According to DFT-PBEsol, Sc10CuAu (space group I4/mmm) (remark: doubtful: two programs disagree under PBEsol) has a density of states within about 0.4 eV of the Fermi level of 1.569 states/eV per atom and a largest spin moment on one atom of 0.270 μB.

Experimentally, unstrained SiS2 (I-42d) has a volume of 21.34 Å³/atom (diffraction). According to rev-vdW-DF2, CdI2-type SiS2 (under uniaxial strain of +0.5% in the [11-20] direction) has a volume of 18.2 Å³ per atom.

According to HISS+SOC, RbTaO3 (space group Pm-3m) has a calculated band gap of 4.02 eV.

At the DFT-r2SCAN level, AuSnBi (space group P3m1) shows a volume of 26.8 Å³ per atom.

According to DFT-r2SCAN, BaSnF6 (space group Fm-3m) (under biaxial strain of -1.6% in the (001) plane) has a density of 3.338 g/cm³, a mean distance to the nearest neighbour of 2.034 Å, a shortest distance from Ba to its first shell of neighbours of 2.527 Å, a longest distance from Ba to its first shell of neighbours of 2.600 Å and a strain normal to the (001) plane of 0.274 %.

At the rSCAN level, ZrSnO4 (space group I41md) (remark: doubtful: it includes the strain energy of another functional's geometry) shows an energy of mixing from SnO2 and ZrO2 in the P42/mnm structure of 35.98 meV/atom.

At the PET-OMat-S (machine-learned potential) level, NiCuAl (space group Cmcm) (under biaxial strain of +1.2% in the (010) plane) (remark: without LO-TO splitting) shows a highest zone-center phonon of 326 cm⁻¹.

At the TASK level, ScAlN2 (space group P-4m2) (-1% biaxial strain in the (001) plane) shows a calculated smallest direct gap of 4.095 eV.